InGaSe2 (R-3m) was studied in DFT (r2SCAN), where its density of states within about 0.2 eV of the Fermi energy equals 0.201 states/eV per atom and its mean magnitude of the group velocity on the Fermi surface equals 5.728 10⁵ m/s.

Within DFT (r2SCAN), CuInSn (P63mc) (in the unit cell of AuInSn) is found to have a density of states within about 0.2 eV of the Fermi energy of 0.454 states/eV per atom, an orientationally averaged unscreened plasma frequency of 6.681 eV, a Drude plasma frequency for light polarized in the basal plane of 6.859 eV, an unscreened plasma frequency along c of 6.309 eV, an orientation-averaged ρλ product of 11.05 10⁻¹⁶ Ω m² and a ρ_0λ within the basal plane of 10.78 10⁻¹⁶ Ω m².

Sc3As2S (P-3m1) (ε_biax = +2.4% in the (0001) plane) was studied in DFT (LDA), where its density of states within about 0.2 eV of the Fermi energy equals 0.338 states/eV per atom, its total energy per atom referenced to zero strain equals 11.59 meV/atom and its mean in-plane stress σ_∥ (positive = tensile) equals 4.081 GPa.

Within SCAN, SrCaAg2 (Amm2) is found to have a density of states within about 0.2 eV of the Fermi energy of 0.571 states/eV per atom and a mean magnitude of the group velocity on the Fermi surface of 5.498 10⁵ m/s.

Within LDA (VWN), V2Te (P4/nmm) is found to have a density of states within about 0.2 eV of the Fermi energy of 0.907 states/eV per atom.

L12 ZrPt3 (ε_biax = -1.5% in the (001) plane) was studied in DFT (LDA), where its density of states within about 0.2 eV of the Fermi energy equals 0.136 states/eV per atom, its total energy per atom referenced to zero strain equals 9.399 meV/atom and its mean in-plane stress σ_∥ (positive = tensile) equals -6.503 GPa.

Ni2TaAl3 (Cmmm) was studied in DFT (r2SCAN), where its density of states within about 0.2 eV of the Fermi energy equals 0.503 states/eV per atom.

Zr2MoCu (Fm-3m) was studied in optB88-vdW, where its density of states within about 0.2 eV of the Fermi energy equals 0.737 states/eV per atom and its mean magnitude of the group velocity on the Fermi surface equals 4.158 10⁵ m/s.

WIr3 (Pm-3m) was studied in DFT (PBEsol), where its density of states within about 0.2 eV of the Fermi energy equals 0.691 states/eV per atom, its mean magnitude of the group velocity on the Fermi surface equals 4.674 10⁵ m/s, its orientationally averaged unscreened plasma frequency equals 5.890 eV and its orientation-averaged ρλ product equals 8.187 10⁻¹⁶ Ω m².

Within hybrid DFT (HSE06), MgNi3S4 (P-43m) (+1.5% [001]/[110] shear strain) is found to have a density of states within about 0.2 eV of the Fermi energy of 0.537 states/eV per atom, a total energy per atom referenced to zero strain of 0.120 meV/atom and a shear component of the stress tensor of 0.170 GPa.

Within hybrid DFT (HSE06), AlLaZnIn2 (I-4m2) (in the unit cell of MgLaZnIn2) is found to have a density of states within about 0.2 eV of the Fermi energy of 0.366 states/eV per atom.

Within hybrid DFT (HSE06), ZrVAg (P4/nmm) (pressurized to 7.5 GPa) is found to have a density of states within about 0.2 eV of the Fermi energy of 0.586 states/eV per atom.

Pt2Au3 (R-3m) (ε_biax = -2% in the (0001) plane) was studied in optB86b-vdW, where its density of states within about 0.2 eV of the Fermi energy equals 0.442 states/eV per atom.

ScZr4TaSi4 (P4/m) was studied in rev-vdW-DF2, where its density of states within about 0.2 eV of the Fermi energy equals 0.795 states/eV per atom.

Experiment gives unstrained Co2FeSi (L2_1 full Heusler, Fm-3m) an ordered moment of 2.6 μB (for Fe, 300 K, XMCD at L2). Co2FeSi (Fm-3m) (+2.25% biaxial strain in the (001) plane, other dimensions held) was studied in hybrid DFT (HSE06), where its density of states within about 0.2 eV of the Fermi energy equals 0.118 states/eV per atom, its spin polarisation in the vicinity of the Fermi level equals 100 %, its largest on-site spin moment equals 3.329 μB, its total energy per atom referenced to zero strain equals 16.44 meV/atom and its mean in-plane stress σ_∥ (positive = tensile) equals 9.910 GPa.

Within SCAN, InVSe2 (P-6m2) (+2.25% [0001]/[1-100] shear strain) is found to have a density of states within about 0.2 eV of the Fermi energy of 0.562 states/eV per atom and a mean magnitude of the group velocity on the Fermi surface of 3.570 10⁵ m/s.

WPd3 (P63/mmc) was studied in hybrid DFT (HSE06), where its density of states within about 0.2 eV of the Fermi energy equals 0.559 states/eV per atom, its Hill shear modulus equals 91.36 GPa, its Young's modulus (Voigt–Reuss–Hill average) equals 243.7 GPa, its elastic stiffness coefficient c11 equals 383.2 GPa, its elastic stiffness coefficient c12 equals 203.6 GPa and its elastic stiffness coefficient c13 equals 147.6 GPa.

Ga3AlPBi3 (Amm2) was studied in DFT (LDA), where its density of states within about 0.2 eV of the Fermi energy equals 0.123 states/eV per atom.

SnPbGe2Te6 (P312) (ε_biax = +1% in the (0001) plane) was studied in r2SCAN+rVV10, where its density of states within about 0.2 eV of the Fermi energy equals 0.275 states/eV per atom, its total energy per atom referenced to zero strain equals 1.454 meV/atom and its mean in-plane stress σ_∥ (positive = tensile) equals 0.714 GPa.

Within SCAN+rVV10, TiIr2Zn (P4/mmm) is found to have a density of states within about 0.2 eV of the Fermi energy of 0.134 states/eV per atom.

ZrTiPd (P4/mmm) was studied in r2SCAN+SOC, where its density of states within about 0.2 eV of the Fermi energy equals 0.690 states/eV per atom.

Within r2SCAN+rVV10, MoCu3 (Pmm2) is found to have a density of states within about 0.2 eV of the Fermi energy of 0.566 states/eV per atom and a mean magnitude of the group velocity on the Fermi surface of 3.256 10⁵ m/s.

Within hybrid DFT (HSE06), CSi7 (R3) (remark: doubtful: the cells may differ in a second way, such as a distortion that only some of them made, so their differences needn't come from the stated change) is found to have a density of states within about 0.2 eV of the Fermi energy of 0.096 states/eV per atom.

Mg2CoSn (P63/mmc) was studied in DFT (r2SCAN), where its density of states within about 0.2 eV of the Fermi energy equals 0.552 states/eV per atom.